First-principles data

Within PBEsol, WHf₂VO₈ in Pm, No. 6 (on the lattice of WTi2VO8) is found to have a magnetic moment of 0.17 μB per atom. MgNiO2 in P3m1 was studied in revPBE, where its magnetic moment equals 0.50 μB per atom. C14 TiFe₂ was studied in PBEsol (remark: doubtful), where its magnetic moment equals 0.90 μB per atom. Within revTPSS, HfNbTi2O8 in P422 is found to have a magnetic moment of 0.08 μB per atom. Within rev-vdW-DF2, VOCl in Pmmn, No. 59 (-0.8% biaxial strain in the (001) plane) is found to have a magnetic moment of 0.67 μB per atom. Within r2SCAN, FeNiN in P4/mmm, No. 123 is found to have a magnetic moment of 0.96 μB per atom. Within LDA, Fe₃Se₄ in C2/m, No. 12 (spins alternating (010) planes) is found to have a magnetic moment of 0.00 μB per atom. In experiments on Fe3Se4 (C2/m), the saturation moment per atom is 0.1286 μB (powder, experimental value quoted from Lambert-Andron 1969). CuZnO2 in P3m1 was studied in PBE, where its magnetic moment equals 0.17 μB per atom.